HSEsol predicts that vacancy-ordered double perovskite rubidium hexabromoplatinate(IV) has a heat of formation of -1.16 eV/atom.
r²SCAN+U predicts that lithium iron dioxide in #12 has a heat of formation of -1.93 eV/atom. Experiment gives LiFeO2 (alloy, Fm-3m) a formation enthalpy of -750.7 kJ/mol (solution calorimetry).
GGA-PBE predicts that Li14Al2Si3 in #166 has a heat of formation of -0.22 eV/atom.
r²SCAN+D3 gives RbCH4(HF2) in Cmc21 a heat of formation of -1.21 eV/atom.
GGA-PBE gives Sr3SiO in Pnma a heat of formation of -1.32 eV/atom.
r²SCAN+rVV10 gives TiPN3 in Pm a heat of formation of -1.01 eV/atom.
r²SCAN+U predicts that Cs2MoBr6 in #225 has a heat of formation of -1.37 eV/atom.
r²SCAN predicts that Cs3TlF4 in #139 has a heat of formation of -2.51 eV/atom.
r²SCAN+rVV10 gives Y2NCl3 in #72 a heat of formation of -2.52 eV/atom.
r²SCAN gives ThCu2P2 in P-3m1 a heat of formation of -0.88 eV/atom.
HSE gives monoclinic europium orthoniobate a heat of formation of -3.00 eV/atom.
r²SCAN gives Ra3Pr4O9 in #146 a heat of formation of -3.18 eV/atom.
r²SCAN+rVV10 gives PH2Cl in #62 a heat of formation of -0.29 eV/atom.
r²SCAN gives defect chalcopyrite cadmium gallium telluride a heat of formation of -0.47 eV/atom.
r²SCAN+rVV10 predicts that RbZr2S4 in #11 (spin polarisation off) has a heat of formation of -1.86 eV/atom.
r²SCAN+rVV10 gives strontium metatantalate in #15 a heat of formation of -3.17 eV/atom.
r²SCAN+U gives BaBi3Fe4O12 in #6 a heat of formation of -1.65 eV/atom.
r²SCAN+rVV10 predicts that Pb2ReO4F3 in Cc has a heat of formation of -2.10 eV/atom.
GGA-PBE gives SrLa2FeO5 in I4/mcm a heat of formation of -2.64 eV/atom.
GGA-PBE predicts that CuGaBr4 in #112 has a heat of formation of -0.67 eV/atom.
r²SCAN+rVV10 gives Ag2SnBr6 in #162 a heat of formation of -0.61 eV/atom.
r²SCAN+rVV10 predicts that Lu2HfH2O4 in #137 has a heat of formation of -2.88 eV/atom.
r²SCAN+rVV10 gives Mg(BH4)2 in P-3m1 a heat of formation of -0.14 eV/atom.
r²SCAN+U predicts that LaMnSbO6 in P312 has a heat of formation of -2.44 eV/atom.